First-principles data

Task: estimate the LDA result for the (110) surface of SrMgScCd in P4mm (5.2 Å film).
Answer: density of states within about 0.2 eV of the Fermi level 0.972 states/eV per atom

Q: What does PBE+D3(BJ) give for an atomically thin sheet of HfZr2TaS8 in P2 (layer count 1)?
A: The cleavage energy is 0.5 J/m2.

Task: estimate the PET-OMat-S (machine-learned potential) result for TaW2MoN4 in Amm2.
Answer: bulk modulus 360 GPa

Q: What does PBEsol give for the (110) face of MnAu2 in I4/mmm (thickness t = 9.4 Å)?
A: The net moment is 1.4 μB/atom.

Task: estimate the PET-OMat-S (machine-learned potential) result for the neutral V_Sc defect in ScLiSn in F-43m (24-atom cell, μi = μi(pure element)).
Answer: defect formation energy 0.7 eV

Q: What does vdW-DF give for a sheet of InTe in R3m (1 layer)?
A: The hole mass (harmonic mean over directions) is 2.252 m_e.

Task: estimate the rev-vdW-DF2 result for Fe3Rh3SiGe2 in P-6.
Answer: net moment 0.9 μB/atom

Q: What does PBEsol give for the (10-11) face of RhCo in R-3m (thickness t = 9.0 Å)?
A: The mean distance to the nearest neighbour is 2.457 Å, the distance between the film's outermost nuclei is 8.286 Å and the shortest distance between two atoms is 2.392 Å.

Q: What does PBE+D3(BJ) give for an atomically thin sheet of CdCl2 in R-3m (3L)?
A: The cleavage energy is 0.2 J/m2.

Q: What does HSEsol give for an atomically thin sheet of WMoS4 in Pmmn (2L)?
A: The calculated band gap is 1.8 eV.
Measurements on WMoS4 (alloy, P63/mmc) find a band gap of 2.2 eV (1 layer, 300 K, scanning tunnelling spectroscopy).

Q: What does PBEsol give for the (100) surface of AlSb in Cmcm (8.2 Å film)?
A: The mean distance to the nearest neighbour is 2.745 Å, the distance between the film's outermost nuclei is 5.801 Å and the shortest distance between two atoms is 2.719 Å.

Task: estimate the PBE result for the (11-20) surface of IrCo in R-3m (6.7 Å film) (remark: not the ground state).
Answer: work function 4.6 eV